calcite-type GaBO₃ by GGA-PBE → mean atomic volume 9.0 A^3/atom [experiment: volume 8.53 Å³/atom (100 K, diffraction)]
ordered WS₀.₅Se₁.₅ [Pmn2₁] by r²SCAN+D3(BJ) → ΔEf -0.70 eV per atom